Simulation summary

DFT (PBE) predicts that the chromium molybdenum nitride CrMoN₂ (Pmm2, orthorhombic) (remark: doubtful) has a cell length a of 2.730 Å, a b lattice parameter of 2.794 Å, a lattice parameter c of 4.811 Å, a calculated density of 7.965 g/cc, an average nearest-neighbor distance of 2.096 Å and a mean bond length at the Mo site for 6-fold coordination of 2.135 Å.

DFT (PBEsol) predicts that edgarbaileyite (Hg₆O₇Si₂) has a cell length a of 11.84 Å, a b lattice parameter of 7.596 Å, a lattice parameter c of 6.026 Å and a lattice angle β of the conventional cell of 111.2 degrees. Experiment gives Hg6O7Si2 (C2/m) a = 11.725, b = 7.698, c = 5.967 Å (Guinier X-ray powder diffraction, on the paper's own axes).

DFT (PBEsol) gives substitutional Cd on the Fe site (Cd(Fe)) in potassium iron selenide KFeSe₂ (C2/c, monoclinic) (1 of 8 replaced) a cell length a of 7.206 Å, a b lattice parameter of 11.37 Å, a lattice parameter c of 5.572 Å, an average nearest-neighbor distance at the 4-coordinate dopant site of 2.599 Å and a per-atom volume change ΔV/V_0 of 2.575 %.

r²SCAN+D3(BJ) predicts that As substituting for S (next to 3 Ti) in SnTiS4 (P-3m1) (6.25% As) has a cell length a of 3.554 Å, a lattice parameter c of 11.52 Å, an average nearest-neighbor distance at the 3-coordinate dopant site of 2.582 Å and a per-atom volume change ΔV/V_0 of -0.430 %.

r2SCAN meta-GGA predicts that substitutional Hf on the Y site (Hf(Y)) in yttrium indium gallium nitride YInGa₂N₄ (I-4, tetragonal) (1 of 4 replaced) has a cell length a of 4.865 Å, a lattice parameter c of 9.381 Å, an average nearest-neighbor distance at the 4-coordinate dopant site of 2.078 Å and a per-atom volume change ΔV/V_0 of -0.218 %.

r2SCAN meta-GGA predicts that substitutional S on the N site (S(N)) (site 5 of 8) in Ge₄N₈SiSn (Pm, monoclinic) (12.5% S substitution) has a cell length a of 8.653 Å, a b lattice parameter of 3.189 Å, a lattice parameter c of 8.430 Å, an average nearest-neighbor distance at the 3-coordinate dopant site of 2.373 Å and a per-atom volume change ΔV/V_0 of 11.44 %.

DFT (PBEsol) predicts that a film with its surfaces parallel to the (110) planes of tungsten disilicide (WSi₂) (thickness ≈ 11 Å) has a cell length a of 4.531 Å, a b lattice parameter of 7.820 Å, an average nearest-neighbor distance of 2.537 Å and a thickness between the outermost atoms of 9.155 Å.

DFT (PBE) gives ScNi2Si2 (I4/mmm) a cell length a of 3.818 Å, a lattice parameter c of 9.603 Å, a calculated density of 5.185 g/cc, an average nearest-neighbor distance of 2.409 Å and a smallest interatomic separation of 2.276 Å. Experimentally, it has a = 3.806, c = 9.579 Å (tetragonal).